Simulation summary

| compound | space group | functional | remark | result | expt. |
|---|---|---|---|---|---|
| CuBC4N4 | P-43m, no. 215 | DFT (r2SCAN) | - | formation energy 0.21 eV/atom | - |
| Cs2AgAuCl6 | C2/m, no. 12 | r²SCAN+rVV10 | - | formation energy -1.31 eV/atom | - |
| Os3Al | Fm-3m, no. 225 | DFT (r2SCAN) | - | largest atomic moment 0.92 μB; magnetisation 0.29 T; size of the spin polarisation at Fermi level 29 %; lead of parallel spins over the best other order 17 meV per magnetic atom | - |
| NbIBr3 | Immm, no. 71 | r²SCAN+D4 | - | density 4.79 g/cm³; energy above competing phases 4 meV/atom | - |
| CaBe2F6 | C2, no. 5 | hybrid DFT (HSE06) | - | calculated band gap 9.70 eV | - |
| PdSeS | Pca21, no. 29 | vdW-DF3-opt2 | - | formation energy -0.28 eV/atom | - |
| LaAcNiO4 | I4mm | r²SCAN linear response, Monte Carlo | - | Néel temperature by linear response 242 K | - |
| CsVOF3 | Pbam | r²SCAN+U | the magnetic order is undecided | magnetic moment 0.17 μB/atom | - |
| DyMoB3 | P21/m, no. 11 | DFT-PBE | - | bulk modulus 199 GPa | - |
| LiV2O4 | P2/m, no. 10 | DFT (r2SCAN) | - | volume 9.0 Å³/atom | LiV2O4 (Fd-3m): volume = 10.00 Å³/atom (295 K, diffraction) |
| CsTlSnTe3 | Cmcm, no. 63 | DFT-PBE | - | volume 45.5 Å³/atom | - |
| Y7As3Te3Cl6 | Cm, no. 8 | r²SCAN+rVV10 | - | formation energy -2.07 eV/atom | - |
| Sr4Sn3VO12 | P21 | r²SCAN+U | the magnetic order is undecided | largest atomic moment 0.74 μB; magnetisation 0.05 T; lead of parallel spins over the best other order 0.0 meV per magnetic atom | - |
| K5Na3S4 | P-42m, no. 111 | PBEsol, harmonic | - | lowest optical phonon at Γ (negative if imaginary) by PBEsol 73 cm⁻¹; highest phonon at Γ without the LO shift by PBEsol 212 cm⁻¹; lowest phonon among the waves that double the cell (negative if imaginary) by PBEsol 46 cm⁻¹; most imaginary phonon (negative, or 0 if there is none) by PBEsol 0 cm⁻¹; top of the phonon spectrum by PBEsol 252 cm⁻¹; mean phonon frequency by PBEsol 138 cm⁻¹ | - |
| Li2IBr | R-3m, no. 166 | DFT (r2SCAN) | - | magnetic moment 0.00 μB/atom | - |
| Dy3CoGaSe7 | P63, no. 173 | DFT (r2SCAN) | - | volume 23.3 Å³/atom | - |